crystal & space group & case & functional & volume per atom [Å³/atom] & measured \\
\hline
Cd3Pd3Sb2 & Pm & - & PET-OMat-S (machine-learned potential) & 20.4 & - \\
NiAs-type MgTe & P63/mmc & - & DFT-PBE & 26.7 & MgTe (P63mc): volume = 33.00 Å³/atom (diffraction) \\
As2BIn & P3m1 & - & RPBE & 21.7 & - \\
ordered InP0.25As0.5Sb0.25 & R3m & - & vdW-DF-cx & 29.9 & - \\
wurtzite gallium mononitride & P63mc & +3% biaxial strain in the (11-20) plane & DFT-PBE & 12.3 & unstrained GaN (P63mc): volume = 11.52 Å³/atom (diffraction) \\
MgSc & R-3m & - & PET-OMat-S (machine-learned potential) & 24.0 & - \\
CoPd3Si4 & Pm & +1.2% biaxial strain in the (001) plane & PET-MAD-S 1.6 (machine-learned potential) & 14.1 & - \\
zinc indium selenide (ZnIn2Se4) & Aem2 & -1.2% biaxial strain in the (001) plane & PET-MAD-S 1.6 (machine-learned potential) & 27.1 & unstrained ZnIn2Se4 (I-4): volume = 26.60 Å³/atom (diffraction) \\
CrMo4N6V & P3m1 & - & PET-OMat-S (machine-learned potential) & 9.6 & - \\
Bi6S2Se3Te4 & Cm & - & PBE+D3 & 31.1 & - \\
HfTi3O8 & C222 & - & CHGNet 0.3.0 (machine-learned potential) & 12.3 & - \\
ordered SrZr0.5Ti0.5O3 & P4/mmm & at 2 GPa & rigid-ion Morse (force field) & 13.2 & - \\
Y2ZrO5 & C2/c & +0.75% biaxial strain in the (001) plane & MACE-MPA-0+D3(BJ) (machine-learned potential) & 14.6 & - \\
Zn2SSe & P63mc & - & Stillinger-Weber (force field) & 21.4 & - \\
In3AlSb2As2 & C2 & - & PET-OMAD-S (machine-learned potential) & 29.8 & - \\
ordered Zr1.5Ti0.5O3Se & Pm & at 3 GPa & MACE-MPA-0+D3(BJ) (machine-learned potential) & 14.6 & - \\
CoPtRuTa & P4mm & - & PET-OMat-S (machine-learned potential) & 14.7 & - \\
β-silver monoiodide & - & - & PET-OMAD-S+D3(BJ) (machine-learned potential) & 32.3 & volume = 34.03 Å³/atom (diffraction) \\
ordered Cd0.5Zn0.5Br2 & P2/m & - & rev-vdW-DF2 & 27.3 & - \\
ordered SnSe0.25S0.75 & Pm-3m & - & PET-OMat-S (machine-learned potential) & 25.7 & - \\
ordered In0.75Ga0.25P & P-43m & - & DFT-PBE & 25.0 & - \\
simple cubic arsenic & - & - & WC & 19.7 & As (R-3m): volume = 21.30 Å³/atom (4 K, diffraction) \\
WTeO6 & R-3 & - & PET-OMAD-S (machine-learned potential) & 12.4 & - \\
lanthanum orthotantalate (LaTaO4) & P-4m2 & - & DFT (LDA) & 12.0 & LaTaO4 (Cmc21): volume = 13.70 Å³/atom (diffraction) \\
AgHTa2O6 & R3 & - & DFT-PBE & 12.9 & - \\
Cr3KO8 & C2/m & - & DFT-PBEsol & 14.8 & volume = 14.89 Å³/atom (diffraction) \\
rhombohedral tungsten(IV) sulfide & - & - & rev-vdW-DF2 & 17.9 & volume = 17.74 Å³/atom (diffraction) \\
Al4AsP3 & P-43m & - & DFT-PBE & 21.5 & - \\
YTiO3 & Pm-3m & - & DFT-PBE & 11.8 & YTiO3 (Pnma): volume = 11.47 Å³/atom (127 K, diffraction) \\
Li8O6Zr & R-3 & - & DFT-PBEsol & 8.8 & - \\
ordered NbSi1.5Ge0.5C2 & R3m & - & DFT (LDA) & 12.7 & - \\
Ag6AsPO8 & P23 & - & vdW-DF & 15.3 & - \\